Calculated properties

compound & space group & case & theory & result & experimental value \\
\hline
triclinic C$_7$H$_7$ClO$_4$ & P$\bar{1}$, triclinic & biaxially strained by +3% in the (010) plane & r2SCAN+D3(BJ) & volume 10.3 Å³/atom & unstrained C7H7ClO4 (P-1): volume = 10.36 Å³/atom (120 K, diffraction) \\
hexagonal Ta$_2$WSe$_6$ & P$\bar{6}$m2, hexagonal & - & rev-vdW-DF2 & density of states N(E) averaged over approximately E$_F$ ± 0.2 eV 0.570 states/eV per atom & - \\
SrMg3PbN4 & P-1 & P1 order with 27% unlike pairs & SCAN & CBM effective mass 0.17 m_e & - \\
Ni8B3C & P422 & -1.2% biaxial strain in the (110) plane & DFT (r2SCAN) & a 4.884 Å; c 4.219 Å; ρ 8.485 g/cm3; average distance from each atom to its closest neighbor 2.083 Å; shortest B nearest-neighbour distance 2.071 Å; d$_{max}$ from B to its first coordination shell 2.117 Å & - \\
trigonal BiIrRbO$_6$ & P312, trigonal & - & DFT-PBEsol & density of states N(E) averaged over approximately E$_F$ ± 0.2 eV 0.653 states/eV per atom; near-E$_F$ spin polarization 40.55 %; highest spin moment of any atom 0.477 Bohr magnetons & - \\
trigonal InCu$_6$La$_2$ & P$\bar{3}$m1, trigonal & constrained to the La$_2$Cu$_6$Al lattice & MS-PBEl & density of states N(E) averaged over approximately E$_F$ ± 0.2 eV 0.518 states/eV per atom & - \\
rhombohedral Sn$_2$AuPd$_3$Sb$_6$ & R$\bar{3}$, rhombohedral & - & MACE-MPA-0 (machine-learned potential) & Hill shear modulus 18.51 GPa; aggregate Young's modulus Y (VRH) 51.18 GPa; c$_{11}$ 93.88 GPa; c$_{12}$ 58.94 GPa; c$_{13}$ 61.51 GPa; c$_{33}$ 104.7 GPa & - \\
cubic Rb$_{2}$LiAsF$_{6}$ & Fm$\bar{3}$m, #225 & uniaxially strained by -3.6% along [001], zero transverse strain & M06-SX & calculated minimum direct band gap 6.974 eV & - \\
hexagonal Ga$_2$PbPt$_2$ & P6$_3$/mmc, hexagonal & - & MACE-MPA-0 (machine-learned potential) & c$_{44}$ 41.38 GPa; polycrystalline Poisson's ratio ν (Hill average) 0.388; aggregate compressional wave velocity V$_P$ 3.084 km s⁻¹; polycrystalline shear wave velocity 1.321 km s⁻¹; Debye temperature from elastic constants 163.3 K & - \\
orthorhombic Al$_2$Ru & Fddd, orthorhombic & - & DFT (r2SCAN) & volume 13.7 Å³/atom & - \\
monoclinic SnCdAg$_2$Se$_2$Te$_2$ & C2, monoclinic & - & PET-OMat-S (machine-learned potential) & frequency of the lowest Γ-point optical mode (negative values denote imaginary frequencies) 31.09 cm^-1 & - \\
W2Mo2Se3Te5 & Cm & at 8 GPa & r2SCAN+rVV10 & a 26.47 Å; unit-cell parameter b 3.362 Å; c 5.818 Å; ρ 9.431 g/cm3; average distance from each atom to its closest neighbor 2.584 Å & - \\